DFT results

crystal, symmetry, system, expt., functional, remark, result
copper zinc zirconium sulfide (Cu2ZnZrS4), I-42m, -, -, optB88-vdW, doubtful, reciprocal of the direction-averaged inverse hole effective mass 2.204 m_e
nickel bismuth antimonide (Ni4Bi3Sb), P-6m2, +1.5% uniaxial strain along [1-100], -, PBEsol, -, volume per atom 18 Å³/atom
ordered TiTa0.5Nb0.5Co4, R3m, -, -, PBEsol, -, cell parameter a 4.674 Å; unit-cell parameter c 22.89 Å; volumetric mass density 9.672 g/cc; mean nearest-neighbour distance 2.440 Å; minimum distance from Co to its nearest neighbors 2.316 Å; maximum first-shell bond length around cobalt 2.816 Å
InBNSb, P3m1, -, -, SCAN, -, average DOS within approximately ±0.2 eV of the Fermi level 0.118 states/eV per atom
β-gallium(II) sulfide, P63/mmc, -, volume 21.57 Å³/atom (diffraction), PBE+D3(BJ), -, volume per atom 22 Å³/atom
NaSbTe2, P4/mmm, -, -, PBE+D3(BJ), doubtful, average DOS within approximately ±0.2 eV of the Fermi level 0.292 states/eV per atom
rock-salt TiN, Fm-3m, -2% uniaxial strain along [001], -, WC, -, average DOS within approximately ±0.2 eV of the Fermi level 0.414 states/eV per atom; mean carrier speed at the Fermi energy 7.149 10⁵ m/s
ordered MgS0.375Se0.375Te0.25, P3m1, -, -, LDA, -, min. optical phonon freq. at Γ (imag. as negative) 20.73 cm⁻¹
copper(II) chloride, -, freestanding sheet, -, PBE, doubtful, average DOS within approximately ±0.2 eV of the Fermi level 1.022 states/eV per atom
dicobalt silicide, P63/mmc, at 3 GPa, "Co2Si (Pnma) at ambient pressure: band gap 0 eV (metallic, no gap)", PBEsol, -, computed energy gap 0.0 eV
ordered Ga0.5Al0.5Sb, P3m1, -, -, GW (G0W0 from PBE), -, computed smallest direct gap 0.637 eV
GeSiC, P3m1, -, -, PBEsol, -, cell parameter a 3.284 Å; unit-cell parameter c 8.848 Å; volumetric mass density 4.529 g/cc; mean nearest-neighbour distance 2.014 Å
zinc-blende HfC, F-43m, -, -, GW (G0W0 from PBEsol), "doubtful: the step to a band edge, which was taken from another method's bands, may not hold here", computed smallest direct gap 0.654 eV
Fe-Pt-Pd compound Fe2PtPd, P4/mmm, spins alternating (100) planes, -, PBE, -, average DOS within approximately ±0.4 eV of the Fermi level 1.026 states/eV per atom; maximum site-projected spin moment 2.955 μB; energy difference E − E(FM start) 64.43 meV per Fe atom
Cu3Au-type Ni3Pt, -, -, -, PET-OMat-S (machine-learned potential), -, volume per atom 12 Å³/atom
ordered MnSe0.5Te0.5, R3m, -, -, PBE, not the ground state, volume per atom 29 Å³/atom
ordered Hf0.25Ti0.75, P4/mmm, -, -, PBE, -, min. optical phonon freq. at Γ (imag. as negative) 97.15 cm⁻¹
Sc2O2Se, I4/mmm, -, -, MACE-MPA-0 (machine-learned potential), -, bulk elastic modulus 85 GPa
ordered MoS1.25Se0.75, Cm, "-3.6% biaxial strain in the (100) plane, other dimensions held", -, HSE06@PBE, -, computed smallest direct gap 1.567 eV
BaPb, Cmcm, -, formation enthalpy -36 kcal/mol (298 K), PBEsol, -, formation energy from the elements -0.6 eV per atom
silver bismuth gold antimonide (Ag3Bi3AuSb), Pmm2, on the lattice of Ag3In3AuSb, -, PBEsol, -, average DOS within approximately ±0.2 eV of the Fermi level 0.338 states/eV per atom
Al4P3N, Amm2, -, -, PBEsol+D3(BJ), -, formation energy from the elements -0.6 eV per atom
ScAlN2, P4/mmm, "+2% biaxial strain in the (110) plane, other dimensions held", -, PBE, without LO-TO splitting, highest Γ-point phonon frequency 573 cm⁻¹
ordered ZnS0.5Se0.5, R3m, -, -, PBEsol, -, G_VRH 31.43 GPa; E_VRH 82.19 GPa; single-crystal elastic constant C11 121.1 GPa; single-crystal elastic constant C12 49.82 GPa; single-crystal elastic constant C13 42.52 GPa
BiMnO3, R3m, -3% biaxial strain in the (11-20) plane, "unstrained BiMnO3 (monoclinic distorted perovskite, C2/c): saturation moment per atom 0.784 μB (magnetization)", PBE, -, net magnetization 0.8 μB per atom
thallium lead iodide, Pm-3m, at 4 GPa, -, PET-MAD-S 1.6 (machine-learned potential), -, min. optical phonon freq. at Γ (imag. as negative) -42.43 cm⁻¹
anti-La2O3-type Mg3Sb2, -, -, "bulk modulus 38 GPa (trigonal CaAl2Si2-type, 300 K, equation of state fit to powder XRD)", PET-OMat-S (machine-learned potential), -, bulk elastic modulus 42 GPa
ordered PtS0.5Se1.5, P-3m1, P-3m1 order with 12% unlike pairs, -, LDA, doubtful: it includes the strain energy of another functional's geometry, energy measured from that of the P-3m1 ordering with an unlike-pair fraction of 25% -1.908 meV per atom
tungsten titanium oxide (WTiO4), Cmmm, at 8 GPa, -, PBEsol, -, maximum first-shell bond length around tungsten 2.001 Å; volume change -2.871 %
Fe-Pd compound Fe7Pd, Cmmm, "+2% uniaxial strain along [100], other dimensions held", -, EAM (force field), -, elastic strain energy 3.301 meV per atom; uniaxial tensile stress (negative in compression) 4.286 GPa
infinite-layer CaCuO2, -, -, -, PBE, -, average DOS within approximately ±0.2 eV of the Fermi level 0.181 states/eV per atom; mean carrier speed at the Fermi energy 6.585 10⁵ m/s
Ru3NiGeSi3, Pm, -, -, SevenNet-l3i5 (machine-learned potential), -, formation energy from the elements -0.5 eV per atom